Computed values

monoclinic ZnAs$_{2}$, Co replacing Zn (site 1 of 2), 1 in every 8 substituted by HSE06 hybrid DFT → calculated widest gap near the Fermi level 0.818 eV, calculated gap between filled and empty levels 0.818 eV, net spin moment of the cell 3 μB, largest spin moment on one atom 2.388 μB; vs expt.: undoped ZnAs2 (monoclinic, P21/c): band gap 1.05 eV (exciton optical spectroscopy)
MgZn$_{5}$S$_{3}$Te$_{3}$ [#156], neutral Zn on the Te site (site 3 of 3), vs. pure elements, 36 atoms/cell by DFT (PBEsol) → formation energy 3.36 eV